Calculated properties

Crystal & Space group & System & Theory & Remark & Result & expt. \\
\hline
Mg2STe & Cm, no. 8 & (010) surface, t_film = 6.5 Å & PBE & - & calculated energy band gap 2.44 eV & - \\
zinc-blende AlP & F-43m & (110) surface, 13.5 Å film & HSE03 & - & electron affinity 4.45 eV & - \\
HfSi3O8 & C2/m & N substituting for O (site 2 of 3), 12.5% N & WC & - & net spin magnetic moment per cell 1 Bohr magnetons; max. atomic spin moment m_s 0.650 Bohr magnetons & - \\
KCrSbAsS7 & P1, no. 1 & - & PBEsol & - & net magnetic moment μ 0.27 μ_B/atom & - \\
cubic SrTiO3 & Pm-3m, no. 221 & Sn_Ti, sublattice concentration 1/8 & LDA & - & calculated maximum bandgap in the neighbourhood of the Fermi energy 1.938 eV; calculated highest occupied to lowest unoccupied eigenvalue gap 1.938 eV & undoped SrTiO3 (Pm-3m): band gap = 3.2 eV (bulk) \\
HfTa2C3 & Cmcm & (001) surface, 9.0 Å film & PBEsol & - & mean distance to the closest neighbouring atom 2.159 Å; height difference between the highest and lowest nuclei in the film 6.835 Å; min. internuclear distance 2.053 Å & - \\
WS2 & P6_3/mmc, no. 194 & two-dimensional structure, 1 monolayer & PBE+SOC & - & electron affinity 3.86 eV & WS2 (R3m): electron affinity = 3.62 eV (film, 1 layer, inverse photoemission with UPS) \\
Hf3SSe5 & Cm, no. 8 & V_Se^× (site 2 of 5), 27-atom supercell, referenced to the pure elements & PET-OMAD-S+D3(BJ) (machine-learned potential) & - & formation enthalpy 3.31 eV & - \\
TiMoN & I-4m2, no. 119 & (100) surface, t_film = 6.3 Å & PBEsol & - & mean distance to the closest neighbouring atom 2.021 Å; height difference between the highest and lowest nuclei in the film 4.585 Å; min. internuclear distance 1.967 Å & - \\
NaCl-type SnAs & - & (110) surface, t_film = 12.1 Å & PBEsol & - & mean distance to the closest neighbouring atom 2.750 Å; height difference between the highest and lowest nuclei in the film 10.08 Å; min. internuclear distance 2.731 Å & - \\
rock-salt PbSe & Fm-3m, no. 225 & V_Se^×, 32 atoms/cell & r2SCAN & doubtful: the moment doesn't fit the electron count, so bands are partly filled on this k-mesh & net spin magnetic moment per cell 0.729 Bohr magnetons; max. atomic spin moment m_s 0.030 Bohr magnetons & - \\
GeSc2Se2Te2 & Imm2 & - & PET-MAD-S 1.6 (machine-learned potential) & - & ΔH_f -1.13 eV atom⁻¹ & - \\
PaPt3 & P6_3/mmc, no. 194 & (0001) surface, t_film = 7.5 Å & r2SCAN & - & work function φ 4.19 eV & - \\
In2GaAs3 & I-4m2 & neutral As vacancy (next to 4 In), 30-atom cell, from the pure elements & PBEsol & - & formation enthalpy 2.13 eV & - \\
MgCdSSe & Pmm2, no. 25 & P_Se, sublattice concentration 1/8 & PBEsol & - & lattice parameter a 4.077 Å; b-axis lattice constant 4.179 Å; cell length c 5.903 Å; mean distance between the dopant and its 4 nearest neighbours 2.513 Å; ΔV/V (per-atom volumes) -0.548 % & - \\
Ga2Al2SiO8 & C2/m, no. 12 & (001) surface, t_film = 22.3 Å & LDA & - & ionization potential 7.01 eV & - \\